Simulation summary

AlN [F-43m], (110) surface, 4.7 Å film
functional: LAK
IP: 5.34 eV
experimental value: AlN (P63mc): ionisation energy 9.5 eV (air-exposed epitaxial film, unchanged after sputter and anneal, synchrotron ARUPS)

In3PAsSb [Imm2], (100) face, 8.7 Å film
functional: HSE06 hybrid DFT
IP: 5.07 eV

Cd4H5F3 [P-43m]
functional: PET-MAD-S 1.6 (machine-learned potential)
largest normal-mode wavenumber at the simulation cell's Brillouin-zone center: 975.5 cm^-1

Al5GaN6 [P31m]
functional: PW91
theoretical energy gap: 3.84 eV

ordered MoSe0.5S1.5, 2D form
functional: DFT-LDA
E_vac − E_CBM: 4.38 eV

4H-cadmium iodide, 2D form, 2 layers
functional: HSE06@PBE
IP: 6.83 eV

ordered Cs0.5Rb0.5Br0.5I0.5 [I4/mmm]
functional: PBE+D4
me*: 0.30 m_0

Li2MgC2O6 [P-1]
functional: r2SCAN+rVV10
remark: doubtful
hole conductivity effective mass (directional harmonic mean): 4.060 m_0

wurtzite aluminum phosphide [P63mc], (10-10) face, 16.7 Å film
functional: DFT (PBEsol)
IP: 5.69 eV

MnP-type zirconium monotelluride
functional: DFT (PBE)
volume per atom: 24.7 Å³/atom
experimental value: volume 24.20 Å³/atom (293 K, diffraction)

SnBiSbTe4, In substituting for Sn in a sheet, 1 in 4
functional: DFT (PBE)
lattice parameter a: 4.404 Å
vertical distance between the top and bottom atoms: 11.19 Å
average nearest-neighbor distance at the 6-coordinate dopant site: 3.139 Å
relative change in area per atom: 0.182 %

InCr2FeO4Cl4, 2D form
functional: SevenNet-0 (machine-learned potential)
remark: not the ground state
mixing enthalpy ΔH_mix with respect to InCr3O4Cl4 and InFe3O4Cl4 in the same 2D structure: -1.266 meV atom⁻¹